Calculated properties

optB86b-vdW gives Cu2 Mg3 P2 S1 (space group P4/mmm) (remark: doubtful: it includes the strain energy of another functional's geometry) an enthalpy of formation of -0.6 eV per atom.
DFT (PBEsol) gives the Mn-Co-Sn compound Mn$_3$Co$_3$Sn$_2$ (space group Amm2) (-3% biaxial strain in (001), no Poisson relaxation) a D(E) averaged from about 0.2 eV below to about 0.2 eV above E$_F$ of 1.226 states/eV per atom, a spin polarisation in the vicinity of the Fermi level of -28.06 % and a largest on-site spin moment of 2.084 μ_B.
DFT (PBEsol) predicts that Tl4SnS4 (space group P-43m) has a lowest zone-center optical phonon frequency (negative if imaginary) of 10.70 cm-1 and an extraordinary minus ordinary refractive index of 0.000.
DFT (PBEsol) gives the cesium barium iodide CsBaI$_3$ (space group Pnma) (lattice fixed to that of CsPbI$_3$) a mean nearest-neighbour (NN) spacing of 3.397 Å and a Ba-site bond length averaged over the 6 nearest neighbours of 3.350 Å.
CHGNet 0.3.0 (machine-learned potential) gives ZnS (space group P63/mmc) (remark: without LO-TO splitting) a top zone-centre optical mode of 242 cm-1. Experimentally, ZnS (F-43m) has a highest zone-centre phonon of 276.9 cm⁻¹ (inelastic neutron scattering at room temperature).
r2SCAN meta-GGA predicts that the scandium aluminum nitride Sc$_2$AlN$_3$ (space group R3) (lattice fixed to that of Ga$_2$AlN$_3$) has a theoretical band gap of 3.6 eV.
DFT (PBE) predicts that MgZn5P4 (space group P-42m) (on the lattice of MgZn5As4) (remark: doubtful) has a D(E) averaged from about 0.2 eV below to about 0.2 eV above E$_F$ of 0.140 states/eV per atom.
PET-OMat-S (machine-learned potential) gives the Ni-Cu-Ag compound Ni$_2$CuAg (space group Amm2) an isotropic shear modulus μ (Hill approximation) of 40.79 GPa and a Young's modulus (Voigt–Reuss–Hill average) of 111.9 GPa.
r2SCAN meta-GGA gives Hf2 N2 S1 (space group P6$_3$/mmc) an effective mass of electrons of 0.44 m_0.
DFT (PBEsol) predicts that lead metaniobate (space group R3) (under biaxial strain of -0.5% in the (0001) plane) has a harmonic average of the effective mass of holes over crystal directions of 2.197 m_0.
DFT-LDA predicts that the strontium titanium tin oxide Sr$_2$TiSnO$_6$ (space group P4/mmm) (remark: doubtful) has an effective mass of electrons of 1.65 m_0.
DFT (PBE) gives the Sr-Ag-Hg compound SrAg$_2$Hg (space group Cmcm) (+2.4% axial strain in the [001] direction) an average volume per atom of 26 Å3/atom.